Formula, Space group, measured, Functional, Isotropic shear modulus [GPa], Isotropic Young's modulus [GPa], Isotropic Poisson's ratio, Elastic constant C11 [GPa], Elastic constant C12 [GPa], Elastic constant C13 [GPa]
α-quartz-type GaAsO₄, P3₁21, "C11 = 59.32 GPa (single crystal, Brillouin spectroscopy), C12 = 21.1 GPa (single crystal, Brillouin spectroscopy)", r²SCAN+D4, 22.8, 57.5, 0.258, 56.7, 24.4, 25.5
tetragonal Ho1 O4 P1, I4₁/amd, "Young's modulus = 170 GPa (polycrystal, 98% dense), Poisson's ratio = 0.299 (polycrystal, 98% dense)", B3LYP, 67.8, 176, 0.298, 266, 27.6, 97.4